Simulation summary

At the DFT (PBEsol) level, the barium magnesium bismuth fluoride BaMgBiF (P4/nmm) shows a hole mass (harmonic mean over directions) of 0.326 m_e, a shear modulus (Hill average) of 23.50 GPa, a Young's modulus (Hill average) of 58.80 GPa, an elastic constant C11 of 84.02 GPa and an elastic constant C12 of 18.05 GPa.
At the optPBE-vdW level, the point defect V_Mo[0] in titanium molybdenum silicide Ti3MoSi4 (Pmmm) (32-atom host supercell) shows a density of states within about 0.4 eV of the Fermi level of 0.663 states/eV per atom.
According to DFT (PBEsol), a (110)-oriented surface of intermetallic MoPt2Cu (P4/mmm) (3.9 Å thick film) has a work function of 5.20 eV.
At the HSE06 hybrid DFT level, Sn2SiSe4 (Cm) shows a calculated band gap of 1.00 eV.
According to r2SCAN meta-GGA, a (11-20)-oriented surface of intermetallic BaSrIrGa (R3m) (8.7 Å thick film) has a calculated band gap of 0.00 eV.
At the HSE06 hybrid DFT level, a (100)-cut slab of potassium calcium bromide K2CaBr4 (thickness t ≈ 12 Å (ordered-cell indices), I substitution at the outermost Br sites) shows a calculated band gap of 4.98 eV.
At the r²SCAN+rVV10 level, the point defect Cd_Tl in cesium thallium vanadium selenide Cs2TlVSe4 (I-42m) (substituted fraction x = 1/4) shows a net spin moment of the cell of 1 μB and a largest spin moment on one atom of 0.605 μB.
At the r²SCAN+rVV10 level, the point defect O_S (site 2 of 3) in chromium sulfide Cr5S8 (C2/m) (substituted fraction x = 1/16) (remark: not the ground state) shows a density of states within about 0.4 eV of the Fermi level of 0.335 states/eV per atom, a spin polarisation near the Fermi level of 95.03 %, a net spin moment of the cell of 28 μB and a largest spin moment on one atom of 2.946 μB.
According to AM05, the point defect Bi_Se in Cs2SeF2Cl4 (I4/mmm) (substituted fraction x = 1/4) has a net spin moment of the cell of 0.979 μB and a largest spin moment on one atom of 0.144 μB.
At the PET-OMat-S (machine-learned potential) level, Lu substituting for Sc (site 2 of 3) in Sc3HfC2Sb2 (P3m1) (1 in 12) shows a substitution energy of 0.19 eV.
At the r2SCAN meta-GGA level, intermetallic PrCd2 (P6/mmm) (remark: doubtful: it relaxed to a cell whose proportions differ from the given one's by over 8%) shows an energy of formation of -0.52 eV/atom. Measurements on PrCd2 (P6/mmm) find a formation enthalpy of -138 kJ/mol (powder, 298 K, solution calorimetry in liquid Sn).
At the HSE12s level, V2IrRh5 (Amm2) shows a volume of 13.1 Å³/atom.
At the HSE06 hybrid DFT level, a (010)-oriented surface of cadmium tin mercury selenide CdSnHg2Se4 (Pmn21) (15.0 Å thick film) shows a mean distance to the nearest neighbour of 2.652 Å, a distance between the film's outermost nuclei of 13.29 Å and a shortest distance between two atoms of 2.605 Å.
According to r2SCAN meta-GGA, the hafnium iridium gold silicide Hf4IrAuSi4 (P4/m) has a density of states within about 0.4 eV of the Fermi level of 0.375 states/eV per atom and an energy of mixing from Hf2IrSi2 and Hf2AuSi2 in the P4/mbm structure of 15.46 meV/atom.
At the HSE06 hybrid DFT level, the (001) surface of Ba8CuGa2 (C2/m) (15.0 Å film) shows a calculated band gap of 0.00 eV.
At the rev-vdW-DF2 level, a (10-10)-cut slab of hafnium copper telluride Hf6CuTe2 (thickness ≈ 13 Å, indices referred to the ordered cell) shows a work function of 3.87 eV.